According to SOGGA, Sn substituting for Bi (site 2 of 3) in Bi2Te [P-3m1] (1 in 24) (remark: doubtful: it includes the strain energy of another functional's geometry) has a substitution energy of -0.4 eV.
At the mBEEF level, the (100) surface of MoPtNi2 [I4/mmm] (7.5 Å film) shows a density of states within about 0.2 eV of the Fermi level of 0.864 states/eV per atom.
According to PBEsol, V substituting for W (12-fold site) in W [Pm-3n] (1 in 32) has a substitution energy of -0.1 eV.
At the r²SCAN level, SnTiNb2S8 [Cm, no. 8] shows a density of states within about 0.4 eV of the Fermi level of 0.349 states/eV per atom.
According to PET-MAD-S 1.6+D3(BJ) (machine-learned potential), Lu3ScC2F4 [Cm, no. 8] has a volume of 13 Å³/atom.
At the mBEEF level, a neutral tungsten-on-aluminum antisite (WAl) (next to 6 Al and 6 Ti) in Ti3WAl2C2 [P3m1, no. 156] (32-atom cell, chemical potentials of the pure elements) (remark: doubtful: it includes the strain energy of another functional's geometry) shows a formation energy of 2.3 eV.
At the vdW-DF-cx level, SnC7 [P-43m] shows an electron effective mass of 0.48 m_e.
According to r²SCAN, ruthenium at the titanium position (RuTi) in titanium disulfide [I4_1/amd, no. 141] (site fraction 1/8) has a lattice constant a of 6.904 Å, a lattice constant c of 9.715 Å, a mean distance from the doped site to its 6 nearest neighbours of 2.404 Å and a change in volume per atom of -1.823 %.
At the LAK level, Mg2Cd2SeTe3 [Pm, no. 6] shows a hole mass (harmonic mean over directions) of 0.448 m_e.
At the PBEsol level, the (010) WRh5 surface [Amm2, no. 38] (slab thickness = 8.2 Å) shows a density of states within about 0.2 eV of the Fermi level of 1.328 states/eV per atom.
According to PET-OMat-S (machine-learned potential), Li2CaY3S6 [C2/m, no. 12] has a shear modulus (Hill average) of 36.70 GPa, a Young's modulus (Hill average) of 90.60 GPa, a highest zone-centre vibration of the computed cell of 291.6 cm⁻¹, an energy of mixing from CaYS2 and LiYS2 in the R-3m structure of -11.57 meV/atom, a Poisson's ratio (Hill average) of 0.234 and a longitudinal speed of sound in a polycrystal of 5.597 km/s.
At the PBEsol level, the (11-20) SrCaZn2Si2 surface [P-3m1, no. 164] (slab thickness = 8.4 Å) shows an ionization potential of 3.2 eV.
According to rMS-RPBEl, In4Sn4Bi3Sb [P-43m] (remark: doubtful) has a density of states within about 0.4 eV of the Fermi level of 0.318 states/eV per atom.
At the PBEsol level, the (001) Au5Zn2Al2 surface [C2/m, no. 12] (slab thickness = 15.5 Å) (remark: doubtful: the cells may differ in a second way, such as a distortion that only some of them made, so their differences needn't come from the stated change) shows a surface energy of 0.8 J/m2.
At the HSE06 level, the (11-20) surface of Ba2Au3 [R-3m] (11.9 Å film) shows a calculated band gap of 0.0 eV.
According to WC, Ag4SiGeTe6 [Cm, no. 8] (remark: doubtful: it includes the strain energy of another functional's geometry) has an energy of mixing from Ag2GeTe3 and Ag2SiTe3 in the Imm2 structure of -1.370 meV/atom.
According to TASK, B-type gadolinium oxide has a largest spin moment on one atom of 6.749 μB.
According to PBEsol, iron at the ruthenium position (FeRu) (next to 8 Al) in TiTa2Ru5Al2 [P4/mmm, no. 123] (x_Fe = 10%) has a density of states within about 0.4 eV of the Fermi level of 0.528 states/eV per atom.
According to HSE06+D3(BJ), tellurium at the selenium position (TeSe) (6-fold site) in alpha-bismuth selenide (site fraction 1/21) has a calculated widest gap near the Fermi level of 0.639 eV and a calculated gap between filled and empty levels of 0.639 eV. When undoped Bi2Se3 (trigonal layered, R-3m) is measured, the band gap is 0.2 eV (optical measurement).
According to HSE06, Sc4GaN5 [Immm, no. 71] has a calculated band gap of 1.5 eV.
According to N12, a neutral cobalt-on-iron antisite (CoFe) (site 1 of 3) in Fe14CoPt [Pm-3m, no. 221] (32-atom supercell) has a density of states within about 0.4 eV of the Fermi level of 0.770 states/eV per atom, a spin polarisation near the Fermi level of -20.84 %, a net spin moment of the cell of 74.43 μB and a largest spin moment on one atom of 2.600 μB.
At the HSE06 level, a neutral P vacancy (site 2 of 4) in Cu4GaP10 [R3m] (30-atom cell) shows a density of states within about 0.4 eV of the Fermi level of 0.196 states/eV per atom.
According to MACE-MPA-0+D3(BJ) (machine-learned potential), a neutral Rb-on-Cs antisite in CsRbK2Cl4 [P2/m] (32-atom cell, from the pure elements) has a formation energy of 0.0 eV.
According to r²SCAN+SOC, the (100) TiNb2Ga2 surface [P4/mbm, no. 127] (slab thickness = 13.6 Å) has a calculated band gap of 0.0 eV.